DFT results

Ga5As3Sb2 (R3m), at 6 GPa by DFT-r2SCAN (remark: doubtful: so small a gap may close between the k-points) -> calculated VBM–CBM gap 0.05 eV [lab value: GaAs0.6Sb0.4 (alloy, F-43m): band gap 0.95 eV (298 K, E0 transition; flash-evaporated films and bulk samples, optical measurement)]
SiC (P-6m2), +3.6% biaxial strain in the (0001) plane, other dimensions held by GFN1-xTB (tight binding) -> calculated VBM–CBM gap 1.90 eV [lab value: unstrained SiC (4H, P63mc): band gap 3.2 eV (scanning tunnelling spectroscopy)]
hafnium titanium sulfide HfTiS$_{4}$, nanosheet by DFT-PBEsol -> calculated VBM–CBM gap 0.31 eV
magnesium zinc oxide MgZn$_{6}$O$_{7}$ (C2/m), under uniaxial strain of +2.4% in the [010] direction by PBE0@PBE -> calculated VBM–CBM gap 3.74 eV
aluminum indium gallium nitride Al$_{3}$InGa$_{2}$N$_{6}$ (P3m1) by DFT-r2SCAN -> calculated VBM–CBM gap 1.41 eV
lead cadmium fluoride PbCdF$_{4}$ (P4/mmm), under uniaxial strain of -1.5% in the [110] direction by HSE06@PBE -> calculated VBM–CBM gap 4.40 eV
In2GaAlO6 (R3), at 7.5 GPa by PBE0 -> calculated VBM–CBM gap 4.54 eV
tungsten disulphide (WS$_{2}$), nanosheet by HSEsol -> calculated VBM–CBM gap 2.28 eV